First-principles data

[r²SCAN] Na2PtH6 (#225): net moment = 0.00 μB/atom
[r²SCAN+rVV10] Ta9P (#129): energy of formation = -0.17 eV/atom
[r²SCAN] ScGa5(BO3)6 (#5): shear modulus = 109 GPa, Young's modulus = 278 GPa
[r²SCAN+rVV10] Sr2P2O7 (#15): volume = 12.9 Å³/atom; vs expt.: Sr2P2O7 (Pna21): volume = 14.42 Å³/atom (diffraction)
[PBEsol] Si: the Si(001) surface with 1 Br, 1 P and 1 Si added, structure 528bdc: energy from the start = -0.44 eV
[r²SCAN] NpAl2Si (#123): energy above competing phases = 50 meV/atom, states at Fermi level = 0.79 per eV per atom
[LDA against the same structure] BaNiP (#62), compare: structure: energy in LDA above the lower structure in its try's report = 61 meV per atom
[PBEsol] SiO2: α-quartz with 1 O and 1 P added, and 1 Si removed, in charge state +1, structure 561fae: energy from the start = -2.22 eV